{"compound": "Ta2Nb3N5", "space_group": "C2/m", "method": "PBEsol", "average volume per atom [Å³/atom]": 11}
{"compound": "KCaCO3F", "space_group": "P-6m2", "system": "-1.2% biaxial strain in the (0001) plane", "method": "PBEsol", "average volume per atom [Å³/atom]": 14, "expt.": "unstrained KCaCO3F (P-6m2): volume 14.32 Å³/atom (293 K, diffraction)"}
{"compound": "InGa2P3", "space_group": "Cm", "system": "+0.75% uniaxial strain along [100]", "method": "GFN1-xTB (tight binding)", "average volume per atom [Å³/atom]": 24}
{"compound": "Cu6GaSn", "space_group": "Pmm2", "system": "-1.6% biaxial strain in the (001) plane", "method": "PET-OMAD-S (machine-learned potential)", "average volume per atom [Å³/atom]": 13}
{"compound": "In2GaP3", "space_group": "Imm2", "system": "+1.6% uniaxial strain along [010]", "method": "PBEsol+D3", "average volume per atom [Å³/atom]": 23}
{"compound": "Zn2SeTe", "space_group": "P-4m2", "method": "PET-OMat-S (machine-learned potential)", "average volume per atom [Å³/atom]": 27}
{"compound": "rock-salt ZnO", "method": "PBE", "average volume per atom [Å³/atom]": 10, "expt.": "ZnO (P63mc): volume 11.90 Å³/atom (293 K, diffraction)"}
{"compound": "Ga4NP2As", "space_group": "Amm2", "system": "at 8 GPa", "method": "PBE", "average volume per atom [Å³/atom]": 18}
{"compound": "Ga2AlNAs2", "space_group": "Imm2", "method": "PBE+D4", "average volume per atom [Å³/atom]": 18}
{"compound": "Se5S", "space_group": "P1", "system": "+1% uniaxial strain along [001]", "method": "LDA", "average volume per atom [Å³/atom]": 23}
{"compound": "ThAu2", "space_group": "P6/mmm", "system": "at 6 GPa", "method": "r2SCAN+SOC", "average volume per atom [Å³/atom]": 22, "expt.": "ThAu2 (P6/mmm) at ambient pressure: volume 22.06 Å³/atom (diffraction)"}
{"compound": "InBP2", "space_group": "R3m", "method": "PET-OMat-S (machine-learned potential)", "average volume per atom [Å³/atom]": 18}
{"compound": "Mn3NiF8", "space_group": "P2/m", "method": "AM05", "average volume per atom [Å³/atom]": 12}
{"compound": "Sn4S3Se5", "space_group": "Cm", "method": "LDA", "average volume per atom [Å³/atom]": 24}
{"compound": "In2AlGaO6", "space_group": "R-3", "system": "at 15 GPa", "method": "rev-vdW-DF2", "average volume per atom [Å³/atom]": 10}
{"compound": "ZrTiO4", "space_group": "Pnc2", "method": "MACE-MPA-0+D3(BJ) (machine-learned potential)", "average volume per atom [Å³/atom]": 12}
{"compound": "CaCu5-type LaNi5", "space_group": "P6/mmm", "method": "PBEsol", "average volume per atom [Å³/atom]": 14, "expt.": "volume 14.46 Å³/atom (diffraction)"}
{"compound": "Fe12Pt3Pd", "space_group": "I4/mmm", "method": "EAM (force field)", "average volume per atom [Å³/atom]": 12}
{"compound": "Fe9PtNi2", "space_group": "P4/mmm", "method": "MACE-MPA-0 (machine-learned potential)", "average volume per atom [Å³/atom]": 12}
{"compound": "Co3Pd5Ni2", "space_group": "P3m1", "method": "SevenNet-l3i5 (machine-learned potential)", "average volume per atom [Å³/atom]": 13}
{"compound": "cuprite (Cu2O)", "method": "CHGNet 0.3.0 (machine-learned potential)", "average volume per atom [Å³/atom]": 13, "expt.": "volume 12.97 Å³/atom (diffraction)"}
{"compound": "B2 ZrRh", "method": "PBE", "average volume per atom [Å³/atom]": 18, "expt.": "volume 17.24 Å³/atom (diffraction)"}
{"compound": "SiO2", "space_group": "C2/c", "method": "PBE", "average volume per atom [Å³/atom]": 16, "expt.": "volume 17.22 Å³/atom (diffraction)"}
{"compound": "half-Heusler TiCoSb", "space_group": "F-43m", "method": "PBE", "average volume per atom [Å³/atom]": 17}
{"compound": "Sn2PbSi5", "space_group": "Cmm2", "method": "PET-OMAD-S (machine-learned potential)", "average volume per atom [Å³/atom]": 25}
{"compound": "rutile CrO2", "space_group": "P42/mnm", "method": "PBE", "average volume per atom [Å³/atom]": 10, "expt.": "volume 9.50 Å³/atom (diffraction)"}
{"compound": "Ba2ZrTiO6", "space_group": "P4/mmm", "system": "+1% uniaxial strain along [001]", "method": "PBEsol", "average volume per atom [Å³/atom]": 14}
{"compound": "MoPb2", "space_group": "P6422", "system": "-2.25% uniaxial strain along [1-100]", "method": "LDA", "average volume per atom [Å³/atom]": 21}
{"compound": "Cd4HgTe5", "space_group": "Imm2", "method": "PBE", "average volume per atom [Å³/atom]": 36}
{"compound": "Mg7ZnSe6Te2", "space_group": "Amm2", "method": "PET-OMat-S (machine-learned potential)", "average volume per atom [Å³/atom]": 28}
{"compound": "Mg2SnSiO6", "space_group": "R3", "system": "+2.4% uniaxial strain along [0001]", "method": "rigid-ion Morse (force field)", "average volume per atom [Å³/atom]": 10}
{"compound": "MnFeAgGe", "space_group": "F-43m", "method": "PET-OMat-S (machine-learned potential)", "average volume per atom [Å³/atom]": 14}